Q: What does r2SCAN+rVV10 give for MoTe4Br (space group P-1) (at 1 GPa)?
A: The average volume per atom is 29.4 Å^3/atom.

As measured, LiZn (Fd-3m) has a volume of 15.14 Å³/atom (diffraction).
Q: What does r2SCAN give for NaTl-type LiZn (space group Fd-3m)?
A: The average volume per atom is 14.2 Å^3/atom.

As measured, ZnSe (F-43m) has a volume of 22.55 Å³/atom (diffraction).
Task: estimate the PBE result for ZnSe (space group P6422).
Answer: average volume per atom 21.3 Å^3/atom

Task: estimate the SCAN result for rock-salt TiN (under biaxial strain of +3.6% in the (001) plane).
Answer: lowest optical phonon frequency at Γ (imaginary shown as negative) 431.8 cm⁻¹